Computed values

Compound	Symmetry	Case	Theory	Remark	Result	observed
AuCu3-type Ga3Lu	-	-	LDA	-	electronic DOS in a window of about ±0.2 eV centered on the Fermi energy 0.377 states/eV per atom	-
cubic disilver oxide	-	+1.6% (001) biaxial strain	LDA	without LO-TO splitting	highest-frequency Γ mode without LO–TO splitting 604 1/cm	unstrained Ag2O (Pn-3m): highest zone-centre phonon 540 cm⁻¹ (powder, 300 K, far-infrared absorption)
Sb2O3	Pccn	+1.5% biaxial strain in the (001) plane	PBEsol	-	a 4.977 Å; lattice parameter b 12.45 Å; c-axis lattice parameter 5.371 Å; ρ 5.820 g/cm3; average nearest-neighbour interatomic distance 2.020 Å; shortest Sb–neighbor distance in the first coordination shell 2.008 Å	Sb2O3 (beta, orthorhombic valentinite, Pccn): a = 4.891, b = 12.43, c = 5.406 Å (20 K, powder neutron diffraction, on the paper's own axes); unstrained Sb2O3 (valentinite, Pccn): density 5.67 g/cm³ (listed as specific gravity)
InGa3N4	P-43m	-	LDA	-	computed E_g 1.17 eV	InGa3N4 (alloy, P63mc): band gap 2.55 eV (film, 105 nm, 295 K, optical transmission)
Sn4S5Se2Te	Cm	+2.25% biaxial strain in the (001) plane	PBEsol	doubtful: the gap is so narrow that the bands may be crossed or inverted	computed min. direct gap 0.118 eV	-
NaCl-type calcium monotelluride	-	-	PET-OMat-S (machine-learned potential)	-	formation energy per atom -1.65 eV/atom	formation enthalpy -272.1 kJ/mol
C	Fd-3m	-	GW (G0W0 from PBE)	-	computed E_g 5.53 eV	band gap 5.5 eV (diamond, bulk)
ZrHf2C3	P21/m, No. 11	-	LDA	-	electronic DOS in a window of about ±0.4 eV centered on the Fermi energy 0.149 states/eV per atom	-
ReMo2S5Se	-	freestanding sheet	PBEsol	doubtful	work function Φ 4.38 eV	-
W4NS	I-4m2	-	PBE	-	formation energy per atom 0.45 eV/atom	-
manganese ditelluride	Pa-3, No. 205	+3% (110) biaxial strain	MACE-MPA-0 (machine-learned potential)	-	total energy per atom referenced to zero strain 8.548 meV/atom; average of the two in-plane principal stresses (tension taken as positive) 1.748 GPa	-
Cu4Zn4AsP3	P-43m	-3% biaxial strain in the (001) plane	PBE	-	mean atomic volume 15.5 A^3/atom	-
GeSb2Se4	-	freestanding sheet	HSEsol	doubtful	EA 4.89 eV	-
Pb2ScNbO6	Amm2	+1.5% uniaxial strain along [100], other dimensions held	PBEsol	-	computed min. direct gap 2.748 eV	unstrained Pb2ScNbO6 (alloy, Pm-3m): band gap 3.2 eV (optical absorption edge)
VTaC2	P-6m2, No. 187	-	WC	doubtful: it includes the strain energy of another functional's geometry	formation energy per atom -0.41 eV/atom	-
Ir3La	R-3m, No. 166	uniaxial strain ε = +3% along [1-100]	PBEsol	-	computed E_g 0.00 eV	unstrained Ir3La (R-3m): band gap 0 eV (a metal, no gap)